Crystal	Symmetry	Case	Functional	Result	experiment
Al2InGa3As6	P31m	-0.8% biaxial strain in the (0001) plane	HSE06@PBE	theoretical energy gap 1.25 eV	-
Au₂C₃I	R3̄m	-	PBEsol	D_calc 9.792 g/cc; average nearest-neighbor distance 2.109 Å; unit cell dimension a 6.247 Å; unit-cell edge length c 16.76 Å; ⟨d_NN⟩ (C site, 3-fold coordination) 2.108 Å	-
Pt₅SbPb	P4/mmm	-	PBEsol	electronic DOS in a window of about ±0.2 eV centered on the Fermi energy 0.693 states/eV per atom	-
ordered CdSe₀.₅Te₀.₅	P4̄m2	-	PBEsol	lowest optical phonon frequency at Γ (imaginary shown as negative) 37.15 1/cm	-
La2ScAlO6	P-6m2	-	LDA	E_form -3.66 eV atom⁻¹	-
ScAlO₃ (scandium aluminum oxide)	R32	at 8 GPa	PBEsol	unit cell dimension a 5.017 Å; unit-cell edge length c 13.36 Å; D_calc 4.102 g/cc; average nearest-neighbor distance 1.932 Å; distance from aluminum to the closest atom in its first coordination shell 1.887 Å; distance from Al to its farthest first-shell neighbor 1.969 Å	ScAlO3 (perovskite, Pnma) at ambient pressure: density 4.28 g/cm³
B-type Y₂O₃	-	-	HSE06	theoretical energy gap 5.65 eV	Y2O3 (Ia-3): optical gap 5.61 eV (polycrystal, Tauc analysis of the UV absorption edge)
Ga₅YN₆ (gallium yttrium nitride)	Cm	-	vdW-DF-C09	electron effective mass m* 0.17 mₑ	-
hexagonal Mg₂Ni	P6₂22	+0.75% biaxial strain in the (10-10) plane	PBEsol	electronic DOS in a window of about ±0.4 eV centered on the Fermi energy 0.503 states/eV per atom; ΔE vs. the undeformed cell 0.821 meV/atom; mean in-plane stress σ_∥ (positive = tensile) 1.057 GPa	-
ordered Zr₀.₂₅Ti₀.₇₅O₂	Cm	+2% biaxial strain in the (010) plane	rigid-ion Morse (force field)	volume 12.5 A^3/atom	-
AlAsS2Se2	P-4	-	PBE+D3(BJ)	theoretical minimum direct band gap 1.195 eV	-
Bi₃N₅ (bismuth nitride)	Imm2	-	PBE	volume 16.2 A^3/atom	-